Simulation summary

CmS2 (Fm-3m)
functional: PBEsol+U
total magnetic moment per atom: 2.10 Bohr magnetons per atom

BrCl$_3$Cs$_2$Ge (I4mm)
functional: DFT-LDA
conduction-band effective mass: 0.21 m₀

MnO$_6$SrTe (P312)
functional: TASK
conduction-band effective mass: 2.22 m₀

CdCl$_6$Si (R$\bar{3}$)
functional: SevenNet-0+D3(BJ) (machine-learned potential)
min. optical phonon freq. at Γ (imag. as negative): 38.15 cm⁻¹

Al$_6$Cu (I4/mmm)
functional: OFR2
average DOS within approximately ±0.2 eV of the Fermi level: 0.350 states/eV per atom

BiFO (R$\bar{3}$m)
functional: optB88-vdW+U
calculated smallest valence-to-conduction band gap at the same k-point: 3.209 eV
expt.: BiFO (P4/nmm): band gap = 3.64 eV (optical gap)

LaAlPAs (Cm)
functional: MS2
remark: doubtful: it includes the strain energy of another functional's geometry
E$_f$: -0.88 eV per atom

CaCo$_2$SiY (Imm2)
functional: MACE-MPA-0 (machine-learned potential)
remark: doubtful: it relaxed to a cell whose proportions differ from the given one's by over 8%
Hill shear modulus: 39.21 GPa
Young's modulus E in the Hill approximation: 101.9 GPa
VRH Poisson's ratio: 0.299
longitudinal sound speed in the polycrystalline material: 5.158 km s⁻¹
transverse sound velocity v$_t$ of the polycrystalline aggregate: 2.763 km s⁻¹
Debye temperature from elastic wave velocities: 352.0 K

Nb4ZrFe5 (P4/mmm), at 6 GPa
functional: HSE
average DOS within approximately ±0.2 eV of the Fermi level: 0.559 states/eV per atom
degree of spin polarisation around E$_F$: 16.65 %
largest atomic spin magnetic moment: 2.849 μ_B

TiSiC2 (P63mc)
functional: GGA-PBEsol
remark: without LO-TO splitting
highest optical phonon frequency at Γ: 797 cm⁻¹

CaAg2GeS3Se (P21)
functional: r²SCAN
E$_f$: -0.83 eV per atom

ordered Mg$_{0.5}$Hg$_{0.5}$Se (P$\bar{4}$m2)
functional: PET-OMat-S (machine-learned potential)
Hill shear modulus: 15.16 GPa
Young's modulus E in the Hill approximation: 40.66 GPa
C$_{11}$: 67.90 GPa
C$_{12}$: 24.68 GPa
C$_{13}$: 36.72 GPa
C$_{33}$: 51.66 GPa